compound	symmetry	method	calculated band gap [eV]	experiment
CeNF	P4/nmm, No. 129	HSE	2.49	-
GaMg$_{5}$	P$\bar{6}$m2, No. 187	r²SCAN	0.00	-
InS	P63/mmc	HSE	1.63	InS (Pnnm): band gap = 1.9 eV (single crystal, 300 K, optical measurements)
Mo$_{2}$LuRbO$_{8}$	P$\bar{3}$m1, No. 164	HSE	5.56	-